Simulation summary

brucite MgH2O2, atomically thin sheet, 1 ML
functional: PBE+D3(BJ)
E_vac − E_CBM: 1.20 eV

HgGeSe2 (Pmn21), (100) surface, 3.9 Å film
functional: DFT (PBE)
E_vac − E_CBM: 5.23 eV

(010)-oriented AlGa2B3N6 surface (Cm), 4.3 Å thick
functional: DFT (PBEsol)
E_vac − E_CBM: 4.38 eV

orthorhombic germanium selenide, atomically thin sheet, 3 monolayers
functional: RPBE
E_vac − E_CBM: 3.43 eV
experiment: GeSe (Pnma): electron affinity 4.27 eV (ionisation energy less the band gap)

(110)-oriented rock-salt lithium iodide surface, 6.3 Å thick
functional: DFT-LDA
E_vac − E_CBM: 2.57 eV
experiment: LiI (Fm-3m): electron affinity 1.4 eV

BiSbTe3, atomically thin sheet, +0.8% in-plane biaxial strain
functional: r2SCAN+D3(BJ)
remark: doubtful
E_vac − E_CBM: 4.36 eV

(010)-oriented La3LuO6 surface (Cm), 7.7 Å thick
functional: DFT (PBE)
E_vac − E_CBM: 1.20 eV

(001)-oriented GeSi2N4 surface (P21/m), 13.6 Å thick
functional: PBEsol+D3(BJ)
E_vac − E_CBM: 4.16 eV

CdSnPSb (R3m), (11-20) surface, 4.4 Å film
functional: DFT (PBE)
E_vac − E_CBM: 4.16 eV

beta-Si3N4 (P63/m), (0001) surface, 7.3 Å film
functional: r2SCAN+D3(BJ)
E_vac − E_CBM: 3.70 eV
experiment: Si3N4 (amorphous): electron affinity 2 eV

As2S3, neutral S vacancy (site 1 of 6) in a sheet, 20-atom cell
functional: vdW-DF-cx
E_vac − E_CBM: 3.52 eV

BiSbI6 (R3), atomically thin sheet, 2 monolayers
functional: PBE+D3
E_vac − E_CBM: 3.92 eV

HfTiO4 (P2/c), (001) surface, 7.7 Å film
functional: HSE06 hybrid DFT
E_vac − E_CBM: 3.30 eV

cesium triiodide (CsI3) (Pnma), (010) face, 10.2 Å thick
functional: SCAN
E_vac − E_CBM: 3.75 eV

ZnO (P42/mnm), (100) surface, 11.1 Å film
functional: DFT (PBE)
E_vac − E_CBM: 4.45 eV
experiment: ZnO (phase not stated): electron affinity 4.1 eV (from conduction band level relative to vacuum)

ordered SnS1.5Se0.5 (Cm), atomically thin sheet, 2 monolayers
functional: r2SCAN+D3(BJ)
remark: doubtful
E_vac − E_CBM: 5.40 eV